Simulation summary

Compound; Space group; System; Functional; Remark; Result; experiment
Au; -; at 3 GPa; GGA-PBEsol; -; "lattice parameter along the a axis 4.058 Å; density 19.58 g/cm^3; average nearest-neighbor distance 2.869 Å; minimum distance from Au to its nearest neighbors 2.869 Å; longest Au–X distance (X = first-shell neighbor) 2.869 Å; ΔV/V_0 -1.597 %"; "Au (fc cubic, Fm-3m) at ambient pressure: density 19.3 g/cm³ (293 K); Au (fcc, Fm-3m) at ambient pressure: a = 4.08 Å"
rhombohedral CaCN2; R-3m; -0.75% biaxial strain in the (0001) plane; WC; -; "energy relative to the unstrained structure 0.555 meV/atom; mean biaxial stress (tension positive) -0.842 GPa"; -
cubic Cu3Sn; Pm-3m; -; GGA-PBE; -; enthalpy of formation 0.1 eV atom⁻¹; Cu3Sn (ε): formation enthalpy -31 kJ/mol (298 K)
marcasite-type FeP2; Pnnm; -; GGA-PBE; -; calculated band-gap energy 0.4 eV; band gap 0.4 eV (C18)
NaCl-type SrO; -; +1% biaxial strain in the (111) plane, other dimensions held; PBEsol+D3(BJ); -; calculated minimum direct band gap 3.255 eV; unstrained SrO (NaCl type, Fm-3m): smallest direct gap 5.79 eV (single crystal, 2 K, direct gap at X point)
LaIn3; Pm-3m; +1.5% uniaxial strain along [110]; PET-OMAD-S (machine-learned potential); -; volume 26 Å3/atom; -
fcc Ir; Fm-3m; +2.4% uniaxial strain along [001]; GGA-PBEsol; -; "in-plane ρ_0 × λ (⊥ c) 3.798 10⁻¹⁶ Ω m²; (ρλ)_c 3.563 10⁻¹⁶ Ω m²; energy relative to the unstrained structure 12.73 meV/atom; σ (uniaxial, tension positive) 11.81 GPa"; -
rutile ZnF2; P42/mnm; +2% biaxial strain in the (001) plane; PET-OMAD-S (machine-learned potential); -; "energy relative to the unstrained structure 3.552 meV/atom; mean biaxial stress (tension positive) 2.371 GPa"; -
Ni3Sn2P2; R-3m; -; r2SCAN meta-GGA; -; enthalpy of formation -0.2 eV atom⁻¹; -
rhombohedral MgGeN2; R-3m; +1.5% biaxial strain in the (0001) plane; HSE06@PBE; -; calculated minimum direct band gap 3.872 eV; MgGeN2 (Pna21): band gap 4.28 eV (film, optical transmittance)
hexagonal ordered Ta0.5Nb0.5C; P-6m2; -; r2SCAN meta-GGA; -; "N(E) within ~0.2 eV of E_F 0.791 states/eV per atom; mean Fermi speed 3.592 10⁵ m/s; polycrystalline shear modulus in the Voigt-Reuss-Hill approximation 118.1 GPa; E_VRH 312.1 GPa; elastic constant C11 508.4 GPa; elastic constant C12 168.8 GPa"; -
zinc-blende GaAs; F-43m; +2.4% biaxial strain in the (001) plane; GFN1-xTB (tight binding); -; "energy relative to the unstrained structure 6.571 meV/atom; mean biaxial stress (tension positive) 1.794 GPa"; -
delafossite CuInO2; R-3m; at 3 GPa; GGA-PBEsol; -; "elastic constant C33 370.5 GPa; elastic constant C44 15.21 GPa; ν_H 0.390; polycrystalline longitudinal sound velocity 5.489 km/s; transverse elastic wave velocity in the polycrystal 2.335 km/s; elastic Debye temperature θ_D 332.1 K"; -
trigonal GaBPSb; P3m1; -; DFT-LDA; -; calculated band-gap energy 0.5 eV; -
TaNbMo2; Fm-3m; -; GGA-PBEsol; without LO-TO splitting; top zone-centre optical mode 250 cm⁻¹; -
GeSi3; P3m1; -; revTPSS; -; calculated minimum direct band gap 0.747 eV; -
hexagonal SiC; P6_3/mmc; -; GGA-PBEsol; -; "N(E) within ~0.2 eV of E_F 0.114 states/eV per atom; energy relative to wurtzite 703.7 meV/atom"; -
antifluorite Li2S; Fm-3m; +3% shear strain between [110] and [001]; PET-OMAD-S (machine-learned potential); -; lowest optical phonon frequency at Γ (imaginary shown as negative) 316.6 cm⁻¹; -
CaMg2Sb2; P-3m1; -; r2SCAN meta-GGA; -; electron band mass 0.31 mₑ; -
rock-salt YS; -; -; BLYP; without LO-TO splitting; top zone-centre optical mode 259 cm⁻¹; -
cubic B4As3N; P-43m; -; DFT-LDA; -; "polycrystalline shear modulus in the Voigt-Reuss-Hill approximation 153.8 GPa; E_VRH 358.2 GPa; highest Γ-point phonon frequency of the simulation cell 819.0 cm⁻¹; E_mix (ref. BN and BAs, both F-43m) 450.2 meV/atom; ν_H 0.164; theoretical Vickers hardness (H_v, empirical model) 23.23 GPa"; -
rhombohedral PtNiSi4; R-3m; -; GGA-PBEsol; -; volume 15 Å3/atom; -
rock-salt MgS; Fm-3m; at 5 GPa; revTPSS; -; calculated band-gap energy 3.2 eV; -
HfSiC2; P3m1; -; GGA-PBEsol; without LO-TO splitting; top zone-centre optical mode 782 cm⁻¹; -
berndtite (SnS2); P-3m1; +1% biaxial strain in the (0001) plane, other dimensions held; PBE0@PBE; -; calculated minimum direct band gap 3.029 eV; unstrained SnS2 (P-3m1): smallest direct gap 2.88 eV (optical measurement)
t-ZrO2; -; -; DFT-LDA; -; volume 11 Å3/atom; volume 11.16 Å³/atom (diffraction)
Heusler HfNi2Ga; -; -; DFT-LDA; -; volume 13 Å3/atom; volume 13.81 Å³/atom (diffraction)
C14 YOs2; P6_3/mmc; -; GGA-PBEsol; -; lowest optical phonon frequency at Γ (imaginary shown as negative) 41.46 cm⁻¹; -
CdTe; -; +1% biaxial strain in the (001) plane; GGA-PBEsol; without LO-TO splitting; top zone-centre optical mode 141 cm⁻¹; unstrained CdTe (F-43m): highest zone-centre phonon 141 cm⁻¹ (Raman scattering)
tetragonal NiOsAl2; P4/mmm; -; PET-OMAD-S (machine-learned potential); doubtful: the cell and its end members may not have kept one structure; E_mix (ref. OsAl and NiAl, both Pm-3m) -54.81 meV/atom; -
rhombohedral MoTaC2; R3m; -; GGA-PBEsol; -; elastic Debye temperature θ_D 325.3 K; -
AlAs; -; +0.5% uniaxial strain along [111]; GGA-PBE; -; calculated minimum direct band gap 2.033 eV; unstrained AlAs (zincblende, F-43m): smallest direct gap 3.1 eV (low temperature)